optB88-vdW predicts that the neutral point defect V_As (7-fold site) in Ca3In2As4 (Pnnm) (vs. pure elements, 36 atoms/cell) (remark: doubtful: it includes the strain energy of another functional's geometry) has a formation energy of 1.8 eV.
WC predicts that a (110) slab of GaN (about 8 Å thick, with aluminum in place of the outermost gallium) has a conduction band minimum below the vacuum level of 3.9 eV.
DFT-r2SCAN predicts that the point defect H_O (site 1 of 3) in Sn3GeO8 (Immm) (1-in-16 replacement) has an energy of substitution of 4.8 eV.
PBE+D3(BJ) gives an atomically thin sheet of TiSn2Se6 (R-3) (1-layer-thick film) a density of states N(E) averaged over approximately EF ± 0.2 eV of 0.341 states/eV per atom.
DFT (LDA) predicts that GeSi5 (C2/m) (remark: doubtful: it includes the strain energy of another functional's geometry) has a formation energy of 0.0 eV atom⁻¹.
PET-OMat-S (machine-learned potential) predicts that the neutral point defect Si_N (next to 4 Hf) in Hf5SiN8 (F-43m) (vs. pure elements, 28 atoms/cell) has a formation energy of 5.1 eV.
DFT (LDA) gives the (10-10) surface of Ni2In3 (P-3m1) (3.8 Å film) a work function φ of 4.2 eV.
DFT-PBE predicts that MoP (P-6m2) (under +2% of biaxial strain in the (0001) plane) has a density of states N(E) averaged over approximately EF ± 0.4 eV of 0.453 states/eV per atom.
DFT-r2SCAN predicts that the neutral point defect Zn_i in Cd5ZnS2Se4 (P3m1) (vs. pure elements, 36 atoms/cell) has a formation energy of 2.0 eV.
DFT (LDA) predicts that the point defect Cd_Al (next to 4 Cu and 4 Ir) in IrCoCuAl3 (P4mm) (1-in-12 replacement) (remark: doubtful: it includes the strain energy of another functional's geometry) has an energy of substitution of 1.5 eV.
DFT-PBEsol predicts that the neutral point defect V_Ni in calcite-type NiCO3 (40-atom simulation cell) has a total magnetization of the cell of 0.003 Bohr magnetons and a maximum site-projected spin moment of 1.535 Bohr magnetons.
DFT-PBEsol gives a neutral Zn vacancy in CuZn2InSe4 (I-42m) (32-atom cell) a calculated largest energy gap near the Fermi level of 0.464 eV and a calculated HOMO-LUMO energy gap ΔEHL of 0.000 eV.
HSE06@PBE predicts that NbNO (I41md) has a calculated band-gap energy of 2.5 eV. In the lab, NbNO (P21/c) shows a band gap of 2.1 eV (film).
DFT-PBE gives Si5GeN8 (Pm) an average volume per atom of 11 Å³/atom.
DFT-r2SCAN gives the ScCu2N2Cl (11-20) surface (P-6m2) (9.5 Å thick film) a surface energy of 0.6 J/m2.
TPSS predicts that the point defect Ge_Sb in InAlNSb (R3m) (1-in-7 replacement) (remark: doubtful: it includes the strain energy of another functional's geometry) has an energy of substitution of 0.1 eV.
PBE0@PBE predicts that the WZ GaAs (11-20) surface (6.1 Å thick film) has an E_vac − E_VBM of 6.1 eV. In the lab, GaAs (phase not stated) shows an ionisation energy of 5.47 eV (photothreshold).
RPBE gives the (11-20) surface of MgSnAs2 (R3m) (4.3 Å film) a surface energy of 0.3 J/m2.
PET-OMat-S (machine-learned potential) gives the point defect Fe_Ni in NiRuCuAl (F-43m) (1-in-8 replacement) an energy of substitution of -0.2 eV.
DFT-r2SCAN gives the SiGe (100) surface (Pnma) (16.3 Å thick hydrogen-passivated film) a conduction band minimum below the vacuum level of 3.7 eV.
DFT-PBEsol gives the Mo2NiB2 (010) surface (Immm) (6.7 Å thick film) a work function φ of 5.0 eV.
DFT-PBE predicts that the neutral point defect V_Sc in ScCo2 (Fd-3m) (24-atom simulation cell) has a density of states N(E) averaged over approximately EF ± 0.4 eV of 1.171 states/eV per atom, a spin polarisation in the vicinity of the Fermi level of -55.73 % and a maximum site-projected spin moment of 1.496 Bohr magnetons.
LAK predicts that the (0001) surface of alpha-quartz GeO2 (P3121) (9.5 Å film) has an E_vac − E_VBM of 8.7 eV.
r2SCAN+D3(BJ) predicts that a neutral Cl interstitial in CdCl2 (R-3m) (48-atom cell) has a maximum host-atom displacement of 1.905 Å.